DFT results

Compound & Space group & Case & measured & Method & Remark & Result \\
\hline
La2O2Se & I4/mmm & +1% biaxial strain in the (001) plane & - & HSE06 & - & calculated minimum direct band gap 3.595 eV \\
BrF$_{2}$K$_{3}$ & Immm & - & - & HSE06 & - & calculated minimum direct band gap 5.839 eV; Hill shear modulus 10.45 GPa; modulus of elasticity (Hill average) 26.88 GPa; Poisson's ratio (Hill) 0.286; longitudinal sound speed in the polycrystalline material 3.726 km s⁻¹; v$_{t}$ (polycrystal) 2.040 km s⁻¹ \\
Mg$_{4}$SSe$_{2}$Te & Pmm2 & - & - & HISS & - & calculated minimum direct band gap 3.233 eV; Hill shear modulus 17.45 GPa; modulus of elasticity (Hill average) 46.85 GPa; Poisson's ratio (Hill) 0.343; longitudinal sound speed in the polycrystalline material 4.768 km s⁻¹; v$_{t}$ (polycrystal) 2.333 km s⁻¹ \\
Ga$_{4}$O$_{7}$Sr & C2/c & - & - & r²SCAN-L & - & calculated minimum direct band gap 2.778 eV \\
BaBi$_{4}$Cs$_{4}$Sr$_{3}$ & I$\bar{4}$2m & (001)-plane biaxial strain: -1.6% & - & r²SCANh & - & calculated minimum direct band gap 1.509 eV \\
calcium titanate-type Al$_{2}$MgO$_{4}$ & - & +1% [001] uniaxial strain, lateral dimensions fixed & - & evGW0@r²SCAN & - & calculated minimum direct band gap 8.490 eV \\
GeP$_{4}$SiZn$_{2}$ & I$\bar{4}$2m & - & - & HISS+SOC & - & calculated minimum direct band gap 1.696 eV \\
GeSe & P3m1 & - & GeSe (orthorhombic layered, Pnma): smallest direct gap = 1.21 eV (300 K, photoreflectance) & rVV10 & doubtful: it relaxed to a cell whose proportions differ from the given one's by over 8% & calculated minimum direct band gap 1.079 eV \\
Be$_{3}$S$_{2}$Se$_{2}$Zn & R3m & (0001)-plane biaxial strain: -3% & - & TM & - & calculated minimum direct band gap 2.411 eV \\
Pt$_{3}$S$_{5}$Te & Cm & - & - & BEEF-vdW & doubtful: it relaxed to a cell whose proportions differ from the given one's by over 8% & calculated minimum direct band gap 0.657 eV \\
BaAg2F8 & I422 & - & - & N12-SX & - & calculated minimum direct band gap 4.067 eV \\
BaFGeSc & P4/nmm & same cell size and shape as BaAlGeF & - & HSE06 & doubtful & calculated minimum direct band gap 0.502 eV \\
KTaO3 & Pm-3m & -2% uniaxial strain along [111] & unstrained KTaO3 (Pm-3m): smallest direct gap = 4.35 eV (single crystal, spectroscopic ellipsometry) & DD-r²SCANH & - & calculated minimum direct band gap 4.748 eV \\
Al5As3Sb2 & Imm2 & +3% biaxial strain in the (001) plane, other dimensions held & - & TM & - & calculated minimum direct band gap 0.843 eV \\
HfNO$_{2}$Y & I2$_{1}$2$_{1}$2$_{1}$ & same cell size and shape as ScHfNO$_{2}$ & - & mTASK & - & calculated minimum direct band gap 4.398 eV \\
Be$_{2}$S$_{5}$Zn$_{3}$ & R3m & - & - & r2SCAN & - & calculated minimum direct band gap 3.384 eV \\